First-principles data

Q: What does r2SCAN+rVV10 give for SbS₂ (P2₁, monoclinic)?
A: The effective mass of holes in the b direction is 0.39 m_0, the hole band mass in a direction inclined at 7° to [001] is 1.1 m_0 and the hole effective mass mh* at 7° from the (100) normal is 2.3 m_0.

Q: What does r2SCAN+rVV10 give for Sr₂ZnBr₆ (P2₁/c, monoclinic)?
A: The hole eff. mass (3° from ab-plane normal) is 1.8 m_0, the mh* (3° from a) is 6.0 m_0 and the effective mass of holes in the b direction is 8.2 m_0.

Task: estimate the r2SCAN meta-GGA result for Cs5Cd2Tl11 (Amm2).
Answer: volume 39.1 Å3/atom

Q: What does r2SCAN meta-GGA give for LaRu₃Ga₂ (P6/mmm, hexagonal)?
A: The principal EFG component Vzz at the La site is 0.69 ×10²¹ V/m², the La-site field-gradient asymmetry parameter is 0.00, the La quadrupolar coupling constant CQ (absolute value) is 3.42 MHz, the highest pure quadrupole resonance frequency of lanthanum is 0.733 MHz, the principal EFG component Vzz at the Ru site is -6.77 ×10²¹ V/m² and the Ru-site field-gradient asymmetry parameter is 0.07.

Task: estimate the HSE06 hybrid DFT result for Cs₆BrCl₅ (C2/m, monoclinic).
Answer: computed band gap Eg 5.93 eV

Task: estimate the r2SCAN meta-GGA result for CuZnV₂O₇ (C2, monoclinic).
Answer: volume 13.2 Å3/atom

Task: estimate the r2SCAN meta-GGA result for AlB2-type ZrB₂ (P6/mmm, hexagonal).
Answer: modulus of rigidity (G) 238 GPa, Young's modulus E 538 GPa, ν 0.13, volumetric mass density 6.07 g/cm3, bulk modulus −V(∂P/∂V) 243 GPa and universal anisotropy 0.15
In experiments on it, the shear modulus is 220 GPa (ceramic, >95% dense), the Young's modulus is 500 GPa (298 K, common value for TiB2, ZrB2 and HfB2), the Poisson's ratio is 0.11 (polycrystal), the density is 6.09 g/cm³ (AlB2 type, X-ray density) and the bulk modulus is 218 GPa.

Q: What does r2SCAN meta-GGA give for La₅Sn₃N (C2/m, monoclinic)?
A: The average Bader volume of La is 24.7 Å³, the average Bader volume of Sn is 42.2 Å³ and the average Bader volume of N is 17.0 Å³.

Task: estimate the r2SCAN meta-GGA result for Ti₃CAs (Cmcm, orthorhombic).
Answer: Ti–C nearest-neighbor distance 2.11 Å and Ti–As nearest-neighbor distance 2.57 Å

Task: estimate the r2SCAN meta-GGA result for LaY₂Cu₂Ga₂ (R3̄m, rhombohedral).
Answer: B0 62 GPa

Q: What does r2SCAN meta-GGA give for MnFe5Pt6 (Cmmm)?
A: The Mn 3d partial density of states at the Fermi level per eV per Mn atom is 0.20, the Fe 3d partial density of states at the Fermi level per eV per Fe atom is 0.65 and the Pt 5d partial density of states at the Fermi level per eV per Pt atom is 0.25.

Task: estimate the HSE06 hybrid DFT result for LaAsS (Pnma).
Answer: computed smallest valence-to-conduction band separation at the same k-point 0.72 eV and bandgap calculated with spin–orbit coupling (SOC) 0.60 eV